First-principles data

HfTi2SiO8 [C2/m], -1% biaxial strain in the (001) plane by PBE → lattice constant a 8.970 Å, lattice constant b 5.926 Å, lattice constant c 4.669 Å, density 5.759 g/cm³, mean distance to the nearest neighbour 1.876 Å, shortest distance from Si to its first shell of neighbours 1.781 Å
TaNb₃Co₈ [R3m, No. 160], +0.8% [0001] uniaxial strain by PBE (remark: doubtful) → magnetic moment 0.1 μB/atom
Ta₂Nb₂CN₃ [P6̄m2, No. 187], +0.8% biaxial strain parallel to (0001) by SCAN (remark: doubtful) → density of states within about 0.2 eV of the Fermi level 0.363 states/eV per atom
Ge₂SbGaTe₅ [P3m1, No. 156], +0.8% biaxial strain parallel to (0001) by LDA → density of states within about 0.2 eV of the Fermi level 0.266 states/eV per atom
ZrGeO₄ [P4̄m2, No. 115] by rigid-ion Morse (force field) → volume 11 Å³/atom [measured: ZrGeO4 (I41/a): volume 10.41 Å³/atom (diffraction)]
Li₂MnCoAs₂ [P4̄m2, No. 115] by MACE-MPA-0 (machine-learned potential) → volume 15 Å³/atom
Ga₂Al₃Sb₅ [Cm, No. 8], -1.5% biaxial strain parallel to (001) by PET-OMat-S (machine-learned potential) → volume 30 Å³/atom
Al₅PAs₄ [Cm, No. 8] by PBEsol → hole mass (harmonic mean over directions) 0.256 m_e
RbLaHf2O6 [P4/mmm] by PBEsol → volume 14 Å³/atom
NbSe₂, 2D slab, biaxial strain ε_∥ = -2.4% by PET-MAD-S 1.6 (machine-learned potential) → lowest optical phonon at the zone centre (negative if imaginary) 114.5 cm⁻¹
Fe₃CoPt₃Ni₅ [Pmm2, No. 25], +2% biaxial strain parallel to (001) by PBEsol → lattice constant a 3.683 Å, lattice constant b 3.686 Å, lattice constant c 10.71 Å, density 12.63 g/cm³, mean distance to the nearest neighbour 2.559 Å, shortest distance from Fe to its first shell of neighbours 2.559 Å
fluorite-type SrF₂, +2% biaxial strain parallel to (110) by LDA → lowest optical phonon at the zone centre (negative if imaginary) 212.3 cm⁻¹
Ga₂TeSe [P4/mmm, No. 123] by TPSS → volume 23 Å³/atom
MnSbPO₅ [C2/m, No. 12] by PBE+U → volume 13 Å³/atom
InGaSSe [P6̄m2, No. 187], -2% [0001] uniaxial strain by SevenNet-0+D3(BJ) (machine-learned potential) → lowest optical phonon at the zone centre (negative if imaginary) 20.78 cm⁻¹
BaSrTi₂O₆ [P4mm, No. 99] by PBEsol → calculated band gap 1.8 eV [measured: BaSrTi2O6 (alloy, Pm-3m): band gap 3.46 eV (film, optical absorption edge)]